When Ta₂Ru₃Co₃ (#47) is calculated with LDA (remark: doubtful: it includes the strain energy of another functional's geometry), the enthalpy of formation is -0.19 eV/atom.

We ran HSE06@PBE on open-framework Si (Si24) (uniaxially strained by -3.6% along [010]) and found that its calculated direct band gap is 0.921 eV. Experimentally, unstrained Si (Cmcm) has a smallest direct gap of 1.39 eV (powder, optical absorption edge).

We ran PET-MAD-S 1.6 (machine-learned potential) on SnGe5N8 (F-43m) (-0.8% uniaxial strain along [001]) and found that its mean atomic volume is 10.4 Å³/atom.

We ran MACE-MPA-0 (machine-learned potential) on Pb₂TiSnO₆ (#107) (+1% equibiaxial strain in (001)) and found that its energy relative to the unstrained structure is 1.753 meV atom⁻¹ and its mean in-plane normal stress in the tension-positive convention is 1.863 GPa.

When HgPbSTe (#160) (under an applied pressure of 2 GPa) is calculated with r2SCAN, the a is 4.233 Å, the c is 25.46 Å, the D_calc is 7.153 g/cm^3, the average distance from each atom to its closest neighbor is 2.747 Å and the first-shell ⟨d⟩ at the Pb site is 2.994 Å.

When HfSiC2 (R3m) is calculated with PBE (remark: doubtful), the electron effective mass m* is 0.63 m_e.

We ran PET-OMAD-S (machine-learned potential) on CaF2-type NiSi₂ (uniaxially strained by -3% along [001]) (remark: without LO-TO splitting) and found that its highest-frequency Γ mode without LO–TO splitting is 355 cm-1.

We ran PBE+D3(BJ) on Cu2O (Pn-3m) and found that its calculated direct band gap is 0.536 eV. Experimentally, it has a band gap of 2.2 eV (0 K).

We ran PBE on ZrNiSi2 (Pmn21) (-1.5% uniaxial strain along [001]) and found that its a is 3.890 Å, its lattice parameter b is 5.747 Å, its c is 5.150 Å, its D_calc is 5.945 g/cm^3, its average distance from each atom to its closest neighbor is 2.465 Å and its shortest Ni–neighbor distance in the first coordination shell is 2.377 Å.

When Ni₃Zn₃GaSb (#38) is calculated with SevenNet-l3i5 (machine-learned potential), the enthalpy of formation is -0.11 eV/atom.

We ran PBE on HfTi₃O₈ (#8) (under an applied pressure of 5 GPa) and found that its electron effective mass m* is 0.70 m_e.

We ran r2SCAN+rVV10 on FeNbAs2Cl2 (P-6m2) (+2% biaxial strain in the (0001) plane) and found that its net spin moment is 0.34 Bohr magnetons per atom.

We ran SCAN on Hf2TiVN4 (P4mm) and found that its density of electronic states g(E) within roughly 0.2 eV on either side of the Fermi level is 0.491 states/eV per atom.

We ran HSE06@PBE on an atomically thin sheet of TlGaSe₂ (remark: doubtful) and found that its IP is 5.66 eV.

When CuPdNiSn (#216) (in the unit cell of CuPdNiGa) is calculated with PBE, the average distance from each atom to its closest neighbor is 2.572 Å and the average distance from the Sn site to its 8 nearest neighbors is 2.572 Å.

We ran PBE0@PBE on BaSiO₃ (#38) (+1% equibiaxial strain in (001)) and found that its calculated direct band gap is 5.871 eV.

When Li₂NbOsO₆ (#148) is calculated with rSCAN, the net spin moment is 0.30 Bohr magnetons per atom.

When ZrWTe8 (P422) (+1.2% biaxial strain in the (001) plane) is calculated with PET-MAD-S 1.6 (machine-learned potential), the energy relative to the unstrained structure is 2.390 meV atom⁻¹ and the mean in-plane normal stress in the tension-positive convention is 0.982 GPa.

We ran r2SCAN on HfZrGe₂O₈ (#82) (remark: doubtful: it includes the strain energy of another functional's geometry) and found that its enthalpy of formation is -2.86 eV/atom.

When NbWMo₂S₈ (#25) is calculated with LDA (remark: doubtful: it includes the strain energy of another functional's geometry), the enthalpy of formation is -1.11 eV/atom.

We ran PBE on Co₄AgCu₃ (#139) (uniaxially strained by +2.4% along [001], zero transverse strain) and found that its calculated band-gap energy is 0.00 eV.

We ran PBE on VTaO₄ (#166) and found that its max. atomic spin moment ms is 1.902 μ_B and its hole effective mass (harmonic mean over directions) is 2.342 m_e.

When LaGdO₃ (#156) is calculated with MACE-MPA-0 (machine-learned potential) (remark: without LO-TO splitting), the highest-frequency Γ mode without LO–TO splitting is 458 cm-1.

We ran SevenNet-0 (machine-learned potential) on ZnF2 (Pbcn) and found that its ΔE relative to the rutile structure is 5.65 meV atom⁻¹.